Calculated properties

cubic AgIn intermetallic in Fd3̄m | LDA (VWN) | D(E) averaged from about 0.2 eV below to about 0.2 eV above EF: 0.381 states/eV per atom | Fermi-surface average of vF: 11.21 10⁵ m/s
monoclinic In₂Ga₂N₃Sb in Pm | PBEsol | D(E) averaged from about 0.2 eV below to about 0.2 eV above EF: 0.131 states/eV per atom
tetragonal ordered Sn₀.₆Ge₀.₄ in P4/mbm, uniaxially strained by -0.5% along [110] | PBE | D(E) averaged from about 0.2 eV below to about 0.2 eV above EF: 0.492 states/eV per atom
PdAl2Si2 in P-3m1 | PBE | D(E) averaged from about 0.2 eV below to about 0.2 eV above EF: 0.301 states/eV per atom
tetragonal strontium manganese cobalt arsenide (SrMnCoAs₂) in I4̄m2, -0.8% biaxial strain parallel to (001) | RPBE (remark: doubtful) | D(E) averaged from about 0.2 eV below to about 0.2 eV above EF: 0.703 states/eV per atom | degree of spin polarisation around EF: -29.47 % | maximum spin magnetic moment on a single atom: 2.117 μ_B
monoclinic Ta₄Ge₃C in Pm | PBEsol | D(E) averaged from about 0.2 eV below to about 0.2 eV above EF: 0.486 states/eV per atom
orthorhombic titanium niobium oxide (TiNbO₄) in Cmmm | PBEsol | D(E) averaged from about 0.2 eV below to about 0.2 eV above EF: 0.572 states/eV per atom
cubic perovskite strontium cobaltite | LDA+U | D(E) averaged from about 0.2 eV below to about 0.2 eV above EF: 0.554 states/eV per atom | degree of spin polarisation around EF: -61.88 % | maximum spin magnetic moment on a single atom: 2.345 μ_B; vs measured: ordered moment = 2.1 μB (cubic perovskite, polycrystal, for Co, electrochemical synthesis)
monoclinic platinum palladium selenide (PtPdSe₄) in P2/m, using the PtPdTe₄ cell parameters | PBE | D(E) averaged from about 0.2 eV below to about 0.2 eV above EF: 0.352 states/eV per atom
tetragonal TaNbCN in P4/mmm, -2.4% biaxial strain parallel to (100) | WC | D(E) averaged from about 0.2 eV below to about 0.2 eV above EF: 0.395 states/eV per atom | Fermi-surface average of vF: 8.671 10⁵ m/s
B20 MnSi in P213, -1.5% biaxial strain in the (001) plane | PBE | D(E) averaged from about 0.2 eV below to about 0.2 eV above EF: 0.624 states/eV per atom | degree of spin polarisation around EF: -48.21 % | maximum spin magnetic moment on a single atom: 0.990 μ_B | average in-plane stress (tensile positive): -6.992 GPa; vs measured: unstrained MnSi (cubic B20, P213): ordered moment = 0.4 μB (for Mn, 0 K)
cubic CoNi₃Al₄ intermetallic in Im3̄m, +0.5% biaxial strain parallel to (001) | PBEsol | D(E) averaged from about 0.2 eV below to about 0.2 eV above EF: 0.563 states/eV per atom | degree of spin polarisation around EF: -18.47 % | maximum spin magnetic moment on a single atom: 0.584 μ_B | total energy per atom referenced to zero strain: 0.251 meV per atom | average in-plane stress (tensile positive): 0.784 GPa
hexagonal NbWS₂Se₂ in P6̄m2, P = 2 GPa | rVV10 | D(E) averaged from about 0.2 eV below to about 0.2 eV above EF: 0.498 states/eV per atom
Zr2Nb3N5 in R-3m, on the lattice of Ti2Nb3N5 | PBE | D(E) averaged from about 0.2 eV below to about 0.2 eV above EF: 0.389 states/eV per atom
orthorhombic FeCoPtNi intermetallic in Pmmm | WC | D(E) averaged from about 0.2 eV below to about 0.2 eV above EF: 0.706 states/eV per atom | Fermi-surface average of vF: 3.450 10⁵ m/s | degree of spin polarisation around EF: -37.48 % | maximum spin magnetic moment on a single atom: 2.865 μ_B
hexagonal ordered Si₀.₅Ge₀.₅ in P6₃/mmc | LDA (VWN) | D(E) averaged from about 0.2 eV below to about 0.2 eV above EF: 0.351 states/eV per atom | Fermi-surface average of vF: 11.69 10⁵ m/s
tetragonal ordered Hf₀.₅Zr₀.₅N in P4/mmm | PBE | D(E) averaged from about 0.2 eV below to about 0.2 eV above EF: 0.311 states/eV per atom | Fermi-surface average of vF: 10.13 10⁵ m/s | G_Hill: 156.7 GPa | modulus of elasticity (Hill average): 391.6 GPa | elastic stiffness constant C11: 465.4 GPa | elastic stiffness constant C12: 214.3 GPa
trigonal hafnium titanium niobium nitride (HfTiNbN₃) in P3m1 | WC | D(E) averaged from about 0.2 eV below to about 0.2 eV above EF: 0.374 states/eV per atom
C15b Laves phase MgCu₄Sn, uniaxially strained by -0.75% along [110] | PBE (remark: doubtful) | D(E) averaged from about 0.2 eV below to about 0.2 eV above EF: 0.150 states/eV per atom
tetragonal barium iron tantalate in P4/mmm | PBEsol | D(E) averaged from about 0.2 eV below to about 0.2 eV above EF: 0.245 states/eV per atom | degree of spin polarisation around EF: -49.99 % | maximum spin magnetic moment on a single atom: 3.298 μ_B
trigonal cobalt iridium nickel silicide (CoIr₃Ni₂Si₃) in P3m1 | PBE (remark: doubtful) | D(E) averaged from about 0.2 eV below to about 0.2 eV above EF: 0.880 states/eV per atom
rhombohedral yttrium monochloride in R3̄m | rev-vdW-DF2 | D(E) averaged from about 0.2 eV below to about 0.2 eV above EF: 1.646 states/eV per atom | Fermi-surface average of vF: 0.924 10⁵ m/s
hexagonal WC in P-6m2, +3% biaxial strain in the (0001) plane, other dimensions held | r2SCAN | D(E) averaged from about 0.2 eV below to about 0.2 eV above EF: 0.152 states/eV per atom | Fermi-surface average of vF: 5.101 10⁵ m/s | total energy per atom referenced to zero strain: 52.95 meV per atom | average in-plane stress (tensile positive): 25.49 GPa
trigonal ordered Hf₁.₅Ti₁.₅C₂ in P3m1 | r2SCAN | D(E) averaged from about 0.2 eV below to about 0.2 eV above EF: 0.365 states/eV per atom
tetragonal perovskite SRO in I4/mcm, -1.2% biaxial strain parallel to (001) | vdW-DF-cx | D(E) averaged from about 0.2 eV below to about 0.2 eV above EF: 0.590 states/eV per atom | degree of spin polarisation around EF: -15.46 % | maximum spin magnetic moment on a single atom: 1.038 μ_B; vs measured: unstrained SrRuO3 (Pnma): ordered moment = 1.4 μB (for Ru, neutron powder diffraction)
C16 Zr₂Ni in I4/mcm, uniaxially strained by -1.5% along [100] | LDA | D(E) averaged from about 0.2 eV below to about 0.2 eV above EF: 1.088 states/eV per atom
hexagonal CoCu intermetallic in P6̄m2 | LDA (VWN) | D(E) averaged from about 0.2 eV below to about 0.2 eV above EF: 1.145 states/eV per atom | Fermi-surface average of vF: 2.867 10⁵ m/s | degree of spin polarisation around EF: -67.24 % | maximum spin magnetic moment on a single atom: 1.512 μ_B
CaBe2Ge2-type SrPd₂Sb₂, using the LaPd₂Sb₂ cell parameters | LAK | D(E) averaged from about 0.2 eV below to about 0.2 eV above EF: 0.438 states/eV per atom
orthorhombic titanium molybdenum vanadium nitride (TiMoVN₃) in Imm2 | LDA | D(E) averaged from about 0.2 eV below to about 0.2 eV above EF: 0.632 states/eV per atom
SnGe3 in P63mc, -3% uniaxial strain along [0001] | LDA | D(E) averaged from about 0.2 eV below to about 0.2 eV above EF: 0.067 states/eV per atom | total energy per atom referenced to zero strain: 9.047 meV per atom | applied uniaxial stress (σ > 0 for tension): -3.813 GPa
tetragonal nickel lead antimonide (Ni₆PbSb) in P4/mmm | r2SCAN | D(E) averaged from about 0.2 eV below to about 0.2 eV above EF: 0.553 states/eV per atom
La2VMnS6 in Fm-3m | LDA (remark: not the ground state) | D(E) averaged from about 0.2 eV below to about 0.2 eV above EF: 0.604 states/eV per atom | degree of spin polarisation around EF: 58.98 % | maximum spin magnetic moment on a single atom: 3.409 μ_B